{"compound": "Ti4N3", "space_group": "R-3m", "method": "DFT-r2SCAN", "atomic volume [Å^3/atom]": 10.7}
{"compound": "ilmenite-type MnGeO3", "system": "gap: HSE06, wavelength: 589, thickness: 500", "method": "r2SCAN with independent particles and HSE06's gap, at 589 nm", "real part of the refractive index at 589 nm (provided the direct gap exceeds the photon energy)": 1.98, "birefringence Δn at 589 nm for a photon energy below the direct gap": 0.021}
{"compound": "Lu1 Na1 O2", "space_group": "R-3m", "method": "DFT-r2SCAN", "heat of formation [eV atom⁻¹]": -3.06}
{"compound": "Co1 Er1 Ge2", "space_group": "Cmcm", "system": "(131) facet", "method": "DFT-r2SCAN", "remark": "on (131), with the saddle 0.61 eV below the gas", "energy barrier for dissociating gaseous H2 on the surface (r²SCAN) [eV]": 0}
{"compound": "Ge1 O48 Pt7 Sr8 Te8", "space_group": "P312", "method": "r2SCANh", "calculated Eg^SOC [eV]": 3.71, "ρ_calc [g/cc]": 6.47, "formation energy with respect to competing phases [meV/atom]": 1}
{"compound": "WMoO6", "space_group": "Amm2", "method": "DFT-r2SCAN", "ρ_calc [g/cc]": 5.52, "formation energy with respect to competing phases [meV/atom]": 7}
{"compound": "Au11 In1 Sr1", "space_group": "C2/m", "system": "(11-1) facet, slab: large", "method": "BEEF-vdW, on RPBE's structures", "COOH adsorption energy (BEEF-vdW) [eV]": -1.02, "HCOO adsorption energy (BEEF-vdW) [eV]": -1.86, "COOH adsorption energy minus HCOO adsorption energy using the BEEF-vdW functional [eV]": 0.839}
{"compound": "ordered GeTe0.25Se0.75", "space_group": "Pmn2_1", "system": "Bi-for-Te substitution (Bi_Te)", "method": "the study of a defect (r2SCAN+rVV10, against HSE06's band edges)", "defect formation energy E_f (EF at midgap, most favorable chemical potentials) [eV]": 1.29, "defect formation energy at mid-gap on the lowest-energy site under the most favorable growth conditions [eV]": 1.29}
{"compound": "L12 NdPt3", "method": "DFT-r2SCAN", "heat of formation [eV atom⁻¹]": -0.91}
{"compound": "As2 O6 Pd1", "space_group": "P-31m", "method": "DFT-r2SCAN", "ρ_calc [g/cc]": 6.15, "formation energy with respect to competing phases [meV/atom]": -22}
{"compound": "CuTa2S4", "space_group": "Pmc21", "method": "DFT-r2SCAN", "atomic volume [Å^3/atom]": 18.1}
{"compound": "Cd1 Hg2 Se2 Te1", "space_group": "Imm2", "method": "r2SCAN+rVV10", "heat of formation [eV atom⁻¹]": -0.34}
{"compound": "Al3 Ru1 Sc2", "space_group": "P6_3/mmc", "system": "(11-20) facet", "method": "DFT-PBEsol", "work function [eV]": 3.93}
{"compound": "ordered Ga0.2Al0.8Sb", "space_group": "Imm2", "system": "(010) facet", "method": "band alignment in G0W0 (on r2SCAN's bands)", "G0W0 ionization potential of the most stable surface [eV]": 5.61, "EA (G0W0, most stable surface) [eV]": 3.83}
{"compound": "Tm1 Zr5", "space_group": "P-62m", "system": "(20-21) facet", "method": "DFT-r2SCAN", "work function [eV]": 3.36}
{"compound": "Na3Sr3GaSb4", "space_group": "P63mc", "method": "DFT-HSE06", "calculated energy band gap [eV]": 0.83}
{"compound": "Na3Ba3Au2", "space_group": "P-62m", "system": "neutral Na vacancy", "method": "DFT-r2SCAN", "ΔM_tot per vacancy [Bohr magnetons]": 0.00}
{"compound": "L21 Ni2TaAl", "system": "(211) facet, no spin", "method": "DFT-r2SCAN", "surface energy σ [J m⁻²]": 2.51}
{"compound": "olivine-type Ca2SiS4", "method": "an estimate of Ce³⁺'s light (PBEsol ΔSCF and a learned potential's force constants)", "estimated Stokes shift of the Ce³⁺ emission [eV]": 0.37, "estimated spectral width of each of the two luminescence bands of trivalent cerium at 300 K [meV]": 239}
{"compound": "As1 In1 Se1", "space_group": "Pm", "method": "DFT-HSE06", "calculated smallest direct band-gap energy Eg,dir [eV]": 1.51}
{"compound": "Hf3SnO8", "space_group": "P-1", "method": "DFT-r2SCAN", "total magnetic moment per atom [μB per atom]": 0.00}
{"compound": "Nb1 O8 Sr6", "space_group": "Fm-3m", "system": "(110) facet", "method": "DFT-r2SCAN", "surface energy σ [J m⁻²]": 0.57}
{"compound": "Ba1 Ge1 S3", "space_group": "P2_1/c", "method": "G0W0 from r2SCAN", "calculated Eg (G0W0) [eV]": 4.03}
{"compound": "CuHgSe2", "space_group": "I-42d", "method": "r2SCAN+rVV10", "atomic volume [Å^3/atom]": 23.9}
{"compound": "B1 AlN", "method": "DFT-r2SCAN", "modulus of rigidity (G) [GPa]": 240, "E [GPa]": 558, "experiment": "AlN (P63mc): shear modulus = 135 GPa (isotropic average of measured elastic constants), Young's modulus = 350 GPa (typical value)"}
{"compound": "Ge4 La5", "space_group": "Pnma", "method": "r2SCAN+rVV10", "max. atomic moment [Bohr magnetons]": 0.13, "magnetic polarization J [T]": 0.04, "Fermi-level spin polarization magnitude [%]": 18}
{"compound": "SrMg2Ga2N4", "space_group": "P4/m", "method": "DFT-r2SCAN", "atomic volume [Å^3/atom]": 12.8}
{"compound": "rhombohedral Al4C3", "space_group": "R-3m", "method": "DD-RSH-CAM", "calculated energy band gap [eV]": 2.32, "experiment": "band gap = 3.0 eV (approximate value)"}
{"compound": "MnFe", "space_group": "Pmma", "system": "(010) surface", "method": "DFT-r2SCAN", "surface energy σ [J m⁻²]": 1.89}
{"compound": "Ag3 Bi1 Se4", "space_group": "C2/m", "method": "DFT-r2SCAN", "ρ_calc [g/cc]": 7.57, "formation energy with respect to competing phases [meV/atom]": 28, "crystal binding energy relative to isolated atoms [eV atom⁻¹]": 2.81, "electronic density of states at the Fermi level N(EF) [per eV per atom]": 0.36}
{"compound": "orthorhombic PdS2", "space_group": "Pbca", "method": "DFT-r2SCAN", "atomic volume [Å^3/atom]": 20.1, "experiment": "volume = 18.99 Å³/atom (diffraction)"}
{"compound": "La11Rh4In9", "space_group": "Cmmm", "method": "r2SCAN+rVV10", "heat of formation [eV atom⁻¹]": -0.75}